Simulation summary

CuGeP2 [I-42d] / DFT (PBEsol) (remark: without LO-TO splitting) / highest optical phonon frequency at Γ 357 cm^-1
O6V2Zn [Amm2], under biaxial strain of +2% in the (001) plane / r2SCAN meta-GGA (remark: without LO-TO splitting) / highest optical phonon frequency at Γ 1080 cm^-1 [observed: unstrained O6V2Zn (C2/m): highest zone-centre phonon = 914 cm⁻¹ (powder, Raman)]
ordered LiIn0.5Ga0.5O2 [I-4] / r2SCAN meta-GGA (remark: without LO-TO splitting) / highest optical phonon frequency at Γ 662 cm^-1
Al2AuCuTe4 [I-42m] / DFT (PBEsol) (remark: without LO-TO splitting) / highest optical phonon frequency at Γ 332 cm^-1
ordered Ga0.75Al0.25N [I-42m], uniaxial strain ε = -3% along [001] / CHGNet 0.3.0 (machine-learned potential) (remark: without LO-TO splitting) / highest optical phonon frequency at Γ 597 cm^-1
BaFNaSe [P4/nmm] / PET-MAD-S 1.6 (machine-learned potential) (remark: without LO-TO splitting) / highest optical phonon frequency at Γ 298 cm^-1
ordered In0.5Ga0.25Al0.25As0.75P0.25 [Cm], under biaxial strain of +2% in the (001) plane / MACE-MPA-0+D3(BJ) (machine-learned potential) (remark: without LO-TO splitting) / highest optical phonon frequency at Γ 339 cm^-1
Ca2S5W [C2] / DFT (PBEsol) (remark: without LO-TO splitting) / highest optical phonon frequency at Γ 465 cm^-1
In3Al3N2As4 [P3m1] / MACE-MPA-0 (machine-learned potential) (remark: without LO-TO splitting) / highest optical phonon frequency at Γ 656 cm^-1
Cl2K [C2/m] / r2SCAN meta-GGA (remark: without LO-TO splitting) / highest optical phonon frequency at Γ 384 cm^-1
CoN [F-43m], pressure: 9 GPa / AM05 (remark: without LO-TO splitting) / highest optical phonon frequency at Γ 679 cm^-1
ordered Mg0.4Cd0.6S [Imm2], under biaxial strain of +2% in the (100) plane / DFT (PBEsol) (remark: without LO-TO splitting) / highest optical phonon frequency at Γ 338 cm^-1
CuInLa [P6_3/mmc] / HSE06 hybrid DFT (remark: without LO-TO splitting) / highest optical phonon frequency at Γ 160 cm^-1
NbSbZr2 [Ama2] / DFT (PBEsol) (remark: without LO-TO splitting) / highest optical phonon frequency at Γ 229 cm^-1
ordered CuSn0.5Ge0.5O3 [Pmm2] / HSE06+D3(BJ) (remark: not the ground state; without LO-TO splitting) / highest optical phonon frequency at Γ 829 cm^-1
Bi2CaMn2 [P-3m1] / HISS (remark: not the ground state; without LO-TO splitting) / highest optical phonon frequency at Γ 187 cm^-1
hcp Ag [P63/mmc], +2.25% shear strain between [0001] and [11-20] / EAM (force field) (remark: without LO-TO splitting) / highest optical phonon frequency at Γ 172 cm^-1
As2Ga4NSb [I-42m], pressure: 0.5 GPa / DFT (PBEsol) (remark: without LO-TO splitting) / highest optical phonon frequency at Γ 527 cm^-1
NV2Zr [P4/nmm] / PET-OMAD-S (machine-learned potential) (remark: without LO-TO splitting) / highest optical phonon frequency at Γ 548 cm^-1
MnRhTe [F-43m] / MACE-MPA-0 (machine-learned potential) (remark: without LO-TO splitting) / highest optical phonon frequency at Γ 178 cm^-1
zinc-blende BN, +0.75% shear deformation between [110] and [001] / r2SCAN meta-GGA (remark: without LO-TO splitting) / highest optical phonon frequency at Γ 1052 cm^-1 [observed: unstrained BN (zinc blende (cubic), F-43m): highest zone-centre phonon = 1056 cm⁻¹ (Raman scattering)]
B4N3P [P3m1] / PET-OMat-S (machine-learned potential) (remark: without LO-TO splitting) / highest optical phonon frequency at Γ 1105 cm^-1
Ge2Sc2Se5 [R3m] / rVV10 (remark: without LO-TO splitting) / highest optical phonon frequency at Γ 271 cm^-1
CdLiNaO4Ti [I-4], under biaxial strain of -1.5% in the (001) plane / r2SCAN meta-GGA (remark: without LO-TO splitting) / highest optical phonon frequency at Γ 739 cm^-1
Heusler Co2MnGa [Fm-3m], -0.8% uniaxial strain along [110] / r2SCAN meta-GGA (remark: without LO-TO splitting) / highest optical phonon frequency at Γ 282 cm^-1 [observed: Co2MnGa (Fm-3m): highest zone-centre phonon = 260 cm⁻¹ (film, room-temperature infrared reflectance and transmittance)]
HfZrMoN3 [P-6m2] / PET-MAD-S 1.6 (machine-learned potential) (remark: without LO-TO splitting) / highest optical phonon frequency at Γ 651 cm^-1
AgAsIn2S2 [I-4m2], pressure: 2 GPa / SevenNet-0 (machine-learned potential) (remark: without LO-TO splitting) / highest optical phonon frequency at Γ 274 cm^-1
Mo2Al [Fmmm] / DFT (PBEsol) (remark: without LO-TO splitting) / highest optical phonon frequency at Γ 348 cm^-1
Ag5Ba [F-43m] / HSE06 hybrid DFT (remark: without LO-TO splitting) / highest optical phonon frequency at Γ 179 cm^-1
InLi2NaP2 [P-3m1] / DFT (PBEsol) (remark: without LO-TO splitting) / highest optical phonon frequency at Γ 458 cm^-1
ordered Rb0.5Na2.5P [P3m1] / PET-OMat-S (machine-learned potential) (remark: without LO-TO splitting) / highest optical phonon frequency at Γ 236 cm^-1
As4B2In3N [R3m] / MACE-MPA-0 (machine-learned potential) (remark: without LO-TO splitting) / highest optical phonon frequency at Γ 443 cm^-1